Computed values

Calculations on Sr3V2TlO8 (Aem2, orthorhombic) with PBE+U yield a largest local magnetic moment (spin contribution) of 0.950 μ_B.

Calculations on Eu2Mn5B4 (Fmmm) with PBE+U yield a largest local magnetic moment (spin contribution) of 6.670 μ_B.

Calculations on GdN (Fm-3m) with r²SCAN+D3(BJ) yield a largest local magnetic moment (spin contribution) of 6.790 μ_B. As measured, GdN (Fm-3m) has an ordered moment of 7 μB (film, 79.4 nm, for Gd, SQUID saturation magnetisation).

Calculations on Ba3Rh2MnO9 (P63/mmc, hexagonal) with PBE+U yield a largest local magnetic moment (spin contribution) of 4.290 μ_B.

With GGA-PBEsol, we obtain for EuCdZnP2 (P3m1, trigonal) (+3% biaxial strain parallel to (11-20)) a largest local magnetic moment (spin contribution) of 6.569 μ_B, a total energy per atom referenced to zero strain of 13.90 meV per atom and a mean in-plane stress (negative in compression) of 3.585 GPa.

With r²SCAN, we obtain for CoCr2VO6 (C2, monoclinic) a largest local magnetic moment (spin contribution) of 2.860 μ_B.

Calculations on ReAu2Cl6 (R-3, rhombohedral) with r²SCAN+rVV10 (remark: not the ground state) yield a largest local magnetic moment (spin contribution) of 2.419 μ_B.

With GGA-PBE, we obtain for LuNi4P2 (P42/mnm, tetragonal) a largest local magnetic moment (spin contribution) of 0.000 μ_B.

With r²SCAN, we obtain for Mg3MnGe2O8 (P21/c) a largest local magnetic moment (spin contribution) of 4.540 μ_B.

Calculations on orthorhombic YCrO3 with WC (remark: not the ground state) yield a largest local magnetic moment (spin contribution) of 2.678 μ_B. Experiment gives it an ordered moment of 2.45 μB (for Cr, at 12 K, by neutron diffraction, on a powder).

Calculations on Li5VNi4O10 (R-3m, rhombohedral) with r²SCAN yield a largest local magnetic moment (spin contribution) of 1.640 μ_B.

Calculations on VTe (Cmcm, orthorhombic) with WC yield a largest local magnetic moment (spin contribution) of 2.038 μ_B.

Calculations on Li6Fe5NiO12 (C2/m, monoclinic) with r²SCAN yield a largest local magnetic moment (spin contribution) of 4.120 μ_B.

With PBE+U, we obtain for Cd4NiO5 (R-3m, rhombohedral) a largest local magnetic moment (spin contribution) of 1.780 μ_B.

Calculations on La4CoZn (F-43m, cubic) with GGA-PBE yield a largest local magnetic moment (spin contribution) of 0.000 μ_B.

Calculations on Mn2SSe (R-3m, rhombohedral) (+4.5% (0001) biaxial strain, out-of-plane dimension fixed) with GGA-PBEsol yield a largest local magnetic moment (spin contribution) of 4.045 μ_B, a total energy per atom referenced to zero strain of 34.00 meV per atom and a mean in-plane stress (negative in compression) of 6.995 GPa.

With PBE+U, we obtain for Eu6Zn23Sb (Fm-3m) a largest local magnetic moment (spin contribution) of 6.720 μ_B.

Calculations on Sr3IrCrO6 (R-3c, rhombohedral) with PBE+U yield a largest local magnetic moment (spin contribution) of 3.000 μ_B.

With r²SCAN, we obtain for Gd2SeO (R-3m) a largest local magnetic moment (spin contribution) of 6.839 μ_B.

With vdW-DF-cx, we obtain for NaMnBi (P4/nmm) (+0.75% biaxial strain in the (110) plane) a largest local magnetic moment (spin contribution) of 4.172 μ_B. Experimentally, unstrained NaMnBi (PbFCl type, P4/nmm) has an ordered moment of 4.58 μB (for Mn, extrapolated to 0 K).

With GGA-PBE, we obtain for Ta6Ni6C (Fd-3m) a largest local magnetic moment (spin contribution) of 0.000 μ_B.

With GGA-PBEsol, we obtain for tetragonal La4Ni3O10 (+1.5% strain along the [001] axis, no transverse cell relaxation) (remark: doubtful) a largest local magnetic moment (spin contribution) of 0.103 μ_B.

With PBE+U, we obtain for LiAlMnO4 (Pnma, orthorhombic) a largest local magnetic moment (spin contribution) of 3.110 μ_B.

With r²SCAN, we obtain for orthorhombic perovskite CaMnO3 (antiferromagnetic order between adjacent (010) planes) a largest local magnetic moment (spin contribution) of 2.743 μ_B and an E − EFM (FM-initialized reference) of -22.41 meV per Mn atom. In the lab, CaMnO3 (orthorhombic perovskite, Pnma) shows an ordered moment of 2.75 μB (for Mn).

Calculations on MgCoO2 (Pmn21) (-1% biaxial strain in the (010) plane) with GGA-PBEsol yield a largest local magnetic moment (spin contribution) of 2.351 μ_B, a total energy per atom referenced to zero strain of 1.150 meV per atom and a mean in-plane stress (negative in compression) of -1.487 GPa.

Calculations on HfTi2VO8 (Imm2, orthorhombic) with HSE yield a largest local magnetic moment (spin contribution) of 0.987 μ_B.

Calculations on Fe3NiO4 (Pmmm, orthorhombic) (+1% biaxial strain parallel to (001)) with GGA-PBEsol yield a largest local magnetic moment (spin contribution) of 3.662 μ_B and a mean in-plane stress (negative in compression) of 1.780 GPa.

Calculations on Sr3FeGe2O8 (C2/c, monoclinic) with r²SCAN yield a largest local magnetic moment (spin contribution) of 3.630 μ_B.

Calculations on a 2D sheet of CoBrCl (biaxial strain ε∥ = +1%) with HSEsol yield a largest local magnetic moment (spin contribution) of 2.645 μ_B.

Calculations on Eu2FeF6 (Cmce, orthorhombic) with PBE+U yield a largest local magnetic moment (spin contribution) of 6.740 μ_B.

With GGA-PBE, we obtain for MnV2CSn (P4/mmm, tetragonal) a largest local magnetic moment (spin contribution) of 2.600 μ_B.

Calculations on AgCrSe2 (R3m, rhombohedral) (-1.5% biaxial strain parallel to (11-20)) with GGA-PBE yield a largest local magnetic moment (spin contribution) of 2.791 μ_B, a total energy per atom referenced to zero strain of 3.966 meV per atom and a mean in-plane stress (negative in compression) of -1.874 GPa. As measured, unstrained AgCrSe2 (R3m) has an ordered moment of 2.7 μB (for Cr, neutron diffraction).